r2SCAN run on C (Fd-3m), (110) surface, 8.8 Å film, hydrogen-capped finished: calculated bandgap = 2.5 eV; vs experiment: bulk C (diamond, Fd-3m): band gap 5.47 eV (300 K)
HSE03 run on europium sulphide (EuS) (No. 225) (remark: doubtful: the result may owe much to the strain of another method's geometry) finished: calculated bandgap = 0.0 eV; vs experiment: optical gap 1.65 eV (298 K, absorption threshold, optical absorption)
SCAN run on diamond cubic Si (Fd-3m), (110) surface, 13.6 Å film, hydrogen-capped finished: calculated bandgap = 1.2 eV; vs experiment: bulk Si (Fd-3m): band gap 1.12 eV (298 K)
LDA run on titanium chromium silicide TiCr2Si6 (No. 21) finished: calculated bandgap = 0.0 eV
r2SCAN run on SnGeSeTe (11-20) (No. 160), 6.3 Å slab finished: calculated bandgap = 0.7 eV
PBEsol run on indium gallium aluminum nitride In2GaAl3N6 (No. 8) finished: calculated bandgap = 1.6 eV
LDA run on MgPb intermetallic, (100)-cut slab, thickness ≈ 11 Å, indices referred to the ordered cell, Zn substituted for the outermost Mg finished: calculated bandgap = 0.0 eV
HSE06@PBE run on rutile hafnium(IV) oxide (001) (No. 136), 4.8 Å slab finished: calculated bandgap = 4.1 eV; vs experiment: bulk HfO2 (phase not stated): band gap 5.5 eV (bulk)
r2SCAN run on VTiP4O14 (No. 1) finished: calculated bandgap = 0.7 eV
PBEsol run on AgF (I4/mmm) finished: calculated bandgap = 0.0 eV; vs experiment: AgF (Fm-3m): band gap 2.8 eV (4.8 K)
PBEsol run on scandium aluminum gallium nitride Sc4AlGaN6 (No. 8) finished: calculated bandgap = 0.5 eV
HSE06@PBE run on ordered GeSe0.5Te0.5 (No. 11), 2D sheet, thickness of 2 layers (remark: doubtful: the cells may differ in a second way, such as a distortion that only some of them made, so their differences needn't come from the stated change) finished: calculated bandgap = 0.6 eV